DFT results

crystal & symmetry & case & experiment & functional & remark & result \\
\hline
Gd$_3$NO$_5$Ti & Cmc2$_1$ & - & - & HSE & the magnetic order is undecided & net moment 0.00 μB per atom \\
intermetallic CsAu & Pm$\bar{3}$m & - & volume 38.71 Å³/atom (diffraction) & r2SCAN+rVV10 & - & volume 36.9 Å³ per atom \\
LuRh2Pb & Fm-3m & (211) surface & - & GGA-PBEsol & - & surface energy 1.37 J/m² \\
indium aluminum oxide InAlO$_3$ & R3m & - & - & r²SCAN & - & density 5.80 g/cm³; energy above competing phases 45 meV/atom; cohesive energy 5.44 eV/atom \\
Li2As7Te12 & Cm & - & - & r²SCAN & - & energy above competing phases 48 meV/atom; states at Fermi level 0.31 per eV per atom \\
Ag$_2$CuS$_4$Sb (101) surface & I$\bar{4}$2m & - & - & r²SCAN & - & surface energy 0.32 J/m² \\
B$_6$GeSi (010) surface & Imma & - & - & r²SCAN & - & surface energy 1.99 J/m² \\
indium gallium nitride InGaN$_2$ & Pna2$_1$ & (120) slab & - & r²SCAN & - & surface energy 1.61 J/m² \\
rubidium hafnium sulfide RbHf$_2$S$_4$ & P2$_1$/m & (001) slab & - & r²SCAN & - & work function 0.93 eV \\
Cs$_3$FeMo$_2$O$_{24}$S$_6$ & P$\bar{3}$ & - & - & r2SCAN+U & - & bulk modulus 28 GPa \\
scandium tantalum carbide ScTa$_2$C$_3$ & R3m & - & - & r²SCAN & - & volume 11.7 Å³ per atom \\
AsCo$_4$Ge$_3$ & Pm & - & - & r²SCAN & - & volume 13.0 Å³ per atom \\
Al$_3$AsP$_2$ & P31m & - & - & r2SCAN+rVV10 & - & volume 21.2 Å³ per atom \\
F$_2$La$_2$NiO$_3$ & Cccm & - & - & r2SCAN+U & - & volume 13.3 Å³ per atom \\
yttrium iron molybdenum oxide Y$_{17}$FeMo$_6$O$_{36}$ & P1 & - & - & r2SCAN+U & - & volume 14.0 Å³ per atom \\
intermetallic Zn$_7$Ga$_2$ & P$\bar{3}$1m & - & - & r²SCAN & - & energy of formation 0.06 eV per atom \\
O$_{12}$Si$_5$Ti & P2 & - & - & r²SCAN & - & bulk modulus 31 GPa \\
Ba$_2$N$_{18}$Sr$_4$W$_6$Y$_3$ & Immm & - & - & r²SCAN & - & volume 14.5 Å³ per atom \\
intermetallic TiWAl$_2$ & I4/mmm & - & - & r²SCAN & - & density 7.69 g/cm³; energy above competing phases 91 meV/atom; cohesive energy 5.22 eV/atom; states at Fermi level 0.48 per eV per atom \\
titanium tungsten tin oxide Ti$_7$WSnO & C222$_1$ & (001) slab & - & r²SCAN & - & surface energy 1.92 J/m² \\
As$_2$Mo$_2$O$_{11}$ & P4/n & - & - & r2SCAN+rVV10 & - & net moment 0.00 μB per atom \\
copper rhenium oxide CuReO$_4$ & I$\bar{4}$ & - & - & r2SCAN+U+rVV10 & - & volume 15.2 Å³ per atom \\
Ag32BiO16N15S8 & P1 & - & - & r2SCANh & - & energy of formation -0.03 eV per atom \\
zirconium indium nitride Zr$_{36}$In$_{18}$N$_{19}$ & P3m1 & - & - & r²SCAN & - & shear modulus 85 GPa; Young's modulus 213 GPa \\